We ran DFT (LDA) on PbSe3 (space group No. 11) and found that its atomic volume is 27.3 Å³/atom.
When Sn4Pb (space group No. 164) is calculated with DFT-PBEsol, the atomic volume is 27.2 Å³/atom.
We ran DFT-PBEsol on Sr4AuZn3 (space group Pmm2) and found that its atomic volume is 29.6 Å³/atom.
When LiAg2PCl6 (space group No. 146) is calculated with rev-vdW-DF2, the atomic volume is 32.2 Å³/atom.
We ran DFT-r2SCAN on Zn2CoSn (space group No. 194) and found that its atomic volume is 15.6 Å³/atom.
When NaCaIrH6 (space group No. 129) is calculated with DFT-HSE06, the atomic volume is 10.6 Å³/atom.
When LuZrFeGe2 (space group No. 12) is calculated with DFT-r2SCAN, the atomic volume is 17.5 Å³/atom.
We ran PET-OMat-S+D3(BJ) (machine-learned potential) on C5H5NO3S (space group No. 14) (at 4 GPa) and found that its atomic volume is 8.4 Å³/atom. Experiment gives C5H5NO3S (P21/c) at ambient pressure a volume of 10.26 Å³/atom (298 K, diffraction).
When Pb2Zn3Te5 (space group R3m) (at 3 GPa) is calculated with DFT-r2SCAN, the atomic volume is 32.4 Å³/atom.
We ran DFT-r2SCAN on InAl3N2As2 (space group Cmm2) (remark: doubtful: it relaxed to a cell whose proportions differ from the given one's by over 8%) and found that its atomic volume is 16.9 Å³/atom.
When silver bismuth telluride (space group No. 166) (started as P-3m1) is calculated with DFT-PBEsol, the atomic volume is 28.0 Å³/atom. Experiment gives AgBiTe2 (P-3m1) a volume of 29.89 Å³/atom (diffraction).
When Zn2SnSiSb4 (space group I-4) is calculated with PET-OMAD-S (machine-learned potential), the atomic volume is 29.0 Å³/atom.